| crystal | space group | theory | volume per atom [Å³ per atom] | experiment |
|---|---|---|---|---|
| CoGa | R-3m | PBEsol | 12.1 | CoGa (Pm-3m): volume = 11.92 Å³/atom (diffraction) |